{"compound": "Sn4SSeTe2", "space_group": "R-3m", "system": "at 3 GPa", "method": "LDA", "lowest Γ-point phonon frequency excluding acoustic modes (imaginary reported as negative) [cm⁻¹]": 40.58}
{"compound": "B2Ga2Al3P7", "space_group": "R3m", "method": "r2SCAN", "calculated density [g cm⁻³]": 3.027, "avg. NN distance r_NN [Å]": 2.198, "lattice constant a [Å]": 3.687, "c-axis length [Å]": 64.14, "average distance from the P site to its first coordination shell [Å]": 2.261}
{"compound": "Hg2LiBSe4", "space_group": "I-4", "system": "-1.5% biaxial strain in the (001) plane", "method": "optB88-vdW", "calculated energy band gap [eV]": 0.74}
{"compound": "InZr2C", "space_group": "R3m", "method": "HSEsol", "V/N [Å3/atom]": 17.8}
{"compound": "Al5NP4", "space_group": "R3m", "method": "GFN1-xTB (tight binding)", "lowest Γ-point phonon frequency excluding acoustic modes (imaginary reported as negative) [cm⁻¹]": 63.44}
{"compound": "ZnNiPdSr", "space_group": "R3m", "method": "MACE-MPA-0 (machine-learned potential)", "bulk elastic modulus [GPa]": 53}
{"compound": "PdAu2SrGe", "space_group": "Imm2", "method": "BEEF-vdW", "V/N [Å3/atom]": 22.4}
{"compound": "zinc orthotitanate", "space_group": "Imma", "observed": "Zn2TiO4 (Fd-3m): formation enthalpy = -1650 kJ/mol (298 K, experimental value quoted from Kubaschewski's tables)", "method": "BLYP", "E_f [eV atom⁻¹]": -2.26}
{"compound": "AlCo2Ta", "space_group": "Fm-3m", "observed": "saturation moment per atom = 0.375 μB", "method": "LDA", "magnetic moment [μB per atom]": 0.28}
{"compound": "HgPt2Fe", "space_group": "P4/mmm", "method": "r2SCAN", "near-Fermi-level density of states (DOS, window half-width ≈ 0.2 eV) [states/eV per atom]": 0.467, "Fermi velocity averaged over the Fermi surface [10⁵ m/s]": 5.317, "spin polarisation near the Fermi level [%]": -56.69, "max. atomic spin moment m_s [μB]": 3.462}
{"compound": "TaNb2Au6", "space_group": "R-3m", "method": "r2SCAN", "remark": "without LO-TO splitting", "highest-frequency Γ mode without LO–TO splitting [cm⁻¹]": 183}
{"compound": "Tl2H2I3Br", "space_group": "Fmm2", "system": "+0.5% biaxial strain in the (001) plane", "method": "PBEsol", "lowest Γ-point phonon frequency excluding acoustic modes (imaginary reported as negative) [cm⁻¹]": 19.45}
{"compound": "ZrTeS4", "space_group": "C2/m", "method": "HSE06+D3", "remark": "without LO-TO splitting", "highest-frequency Γ mode without LO–TO splitting [cm⁻¹]": 328}
{"compound": "TaCoCuAl", "space_group": "F-43m", "method": "r2SCAN", "remark": "without LO-TO splitting", "highest-frequency Γ mode without LO–TO splitting [cm⁻¹]": 307}
{"compound": "In2Cu2MgS5", "space_group": "Cm", "method": "HSE03", "calculated smallest valence-to-conduction band gap at the same k-point [eV]": 1.098}
{"compound": "Pb3SnC2Ge2", "space_group": "Pmm2", "system": "+0.8% biaxial strain in the (001) plane", "method": "HSE06", "calculated energy band gap [eV]": 0.00}